First-principles data

[rVV10] C18H19I2FeN6O3S2 [No. 9] (remark: doubtful: the run may have ended in a false, metastable or unconverged electronic or spin state): largest spin moment on one atom = 3.643 μB
[PET-OMAD-S (machine-learned potential)] Au2Cu3 [Fdd2]: volume = 14 Å³/atom
[HSE06] FeLiMgO3 [No. 44], +0.75% uniaxial strain along [001]: largest spin moment on one atom = 4.165 μB
[r²SCAN] tritungsten carbide [No. 62]: density = 18.00 g/cm³, mean distance to the nearest neighbour = 2.172 Å, lattice constant a = 5.548 Å, lattice constant b = 7.538 Å, lattice constant c = 4.972 Å, mean distance from the W site to its 2 nearest neighbours = 2.202 Å
[vdW-DF-cx] Ge3H3InO6 [No. 160]: calculated smallest direct gap = 2.503 eV
[HISS] gallium phosphate [No. 88], at 6 GPa: calculated band gap = 7.3 eV; vs experiment: GaPO4 (P3121) at ambient pressure: band gap 7.1 eV
[HSE06] Cu7In [No. 225]: calculated band gap = 0.0 eV
[r²SCAN] MgCd2Zn2O5 [P1], -3% biaxial strain in the (001) plane (remark: doubtful): hole mass (harmonic mean over directions) = 0.591 m_e
[r2SCAN0] CsH4RbSr [No. 63], on the lattice of CsRbCaH4: calculated smallest direct gap = 4.809 eV
[PBEsol+DMFT] NiPt5Si2Sn [No. 119], on the lattice of Pt5NiGeSi2: largest lasting moment of a d shell in the paramagnet = 0.048 μB, largest instantaneous moment of a d shell = 0.960 μB, mass enhancement of the quasiparticles = 1.064
[BLYP] Ge3H3O6Sc [No. 160], at 1.5 GPa: hole mass (harmonic mean over directions) = 3.613 m_e
[LDA] Ga2Te3 [I41md]: calculated band gap = 0.8 eV; vs experiment: Ga2Te3 (sphalerite type, F-43m): band gap 1.1 eV
[PBEsol+D3(BJ)] O8SiSn2Zn2 [No. 12] (remark: doubtful): hole mass (harmonic mean over directions) = 3.567 m_e
[rev-vdW-DF2] HSbTe2 [No. 12]: volume = 28 Å³/atom
[r2SCAN+D3(BJ)] C8H10 [No. 61] (remark: doubtful: two programs disagree under rVV10): volume = 9 Å³/atom; vs experiment: volume 9.77 Å³/atom (150 K, diffraction)
[mTASK] Ga7InSe6Te2 [No. 156]: calculated smallest direct gap = 1.057 eV
[rVV10] Bi2Se4Sr3Te2 [No. 166], on the lattice of Sr3Bi2S4Te2: calculated band gap = 0.7 eV
[GGA-PBEsol] CMn2 [No. 58], +1.6% uniaxial strain along [010]: longest distance from C to its first shell of neighbours = 1.942 Å, mean transverse strain = -0.439 %
[HSE06+D3(BJ)] C16H30Si2 [P-1], at 1.5 GPa: calculated band gap = 4.8 eV
[MACE-MPA-0 (machine-learned potential)] Ta2Ag [Fmmm]: energy of formation = 0.1 eV/atom
[PET-OMat-S (machine-learned potential)] Al6As7B [No. 160], +2.25% biaxial strain in the (0001) plane: volume = 23 Å³/atom
[r²SCAN] δ-dinickel silicide, -2.25% biaxial strain in the (100) plane: lattice constant a = 5.120 Å, lattice constant b = 3.611 Å, lattice constant c = 6.848 Å, density = 7.631 g/cm³, mean distance to the nearest neighbour = 2.261 Å, shortest distance from Si to its first shell of neighbours = 2.232 Å; vs experiment: Ni2Si (Pnma): a = 4.99, b = 3.72, c = 7.06 Å (diffraction, on the paper's own axes); unstrained Ni2Si (Pnma): density 7.2 g/cm³ (290 K)
[MACE-MPA-0 (machine-learned potential)] Mg3Ru2Ti3 [No. 189]: shear modulus (Hill average) = 43.62 GPa, Young's modulus (Hill average) = 113.7 GPa, elastic constant C11 = 156.1 GPa, elastic constant C12 = 72.48 GPa, elastic constant C13 = 56.56 GPa, elastic constant C33 = 184.8 GPa
[LDA] Cs2NaCrF6 [Fm-3m]: volume = 15 Å³/atom; vs experiment: Cs2NaCrF6 (R-3m): volume 17.06 Å³/atom (diffraction)
[r²SCAN] Ta4VCr5 [P4/mmm]: density = 12.12 g/cm³, mean distance to the nearest neighbour = 2.629 Å, lattice constant a = 3.053 Å, lattice constant c = 15.22 Å, mean distance from the Cr site to its first shell of neighbours = 2.728 Å
[r²SCAN] AuGa2MnRh2Ti2 [No. 115], on the lattice of Ti2MnRh2CuGa2: elastic constant C33 = 322.5 GPa, elastic constant C44 = 123.5 GPa, Poisson's ratio (Hill average) = 0.346, longitudinal speed of sound in a polycrystal = 5.845 km/s, transverse speed of sound in a polycrystal = 2.839 km/s, elastic Debye temperature = 399.3 K
[LDA] FeB-type manganese monoboride, spins up-up-down-down: largest spin moment on one atom = 1.149 μB
[rVV10] C2N2Te3 [No. 62] (remark: doubtful): hole mass (harmonic mean over directions) = 0.726 m_e
[LDA] BrI2Li3 [No. 44] (remark: doubtful: it includes the strain energy of another functional's geometry): energy of formation = -1.6 eV/atom
[HSE06] alpha-zinc phosphide, -3% biaxial strain in the (001) plane: lattice constant a = 7.846 Å, lattice constant c = 11.73 Å, density = 4.748 g/cm³, mean distance to the nearest neighbour = 2.345 Å, shortest distance from P to its first shell of neighbours = 2.312 Å, longest distance from P to its first shell of neighbours = 2.563 Å; vs experiment: unstrained Zn3P2 (P42/nmc): density 4.55 g/cm³ (288 to 298 K); unstrained Zn3P2 (tetragonal, P42/nmc): a = 8.097, c = 11.45 Å
[r²SCAN] YAl2GaN4 [Cmmm]: energy of formation = -1.0 eV/atom
[rev-vdW-DF2] distorted-rutile niobium dioxide [No. 88], +1% biaxial strain in the (001) plane, other dimensions held: calculated band gap = 0.4 eV; vs experiment: unstrained NbO2 (I41/a): band gap 0.88 eV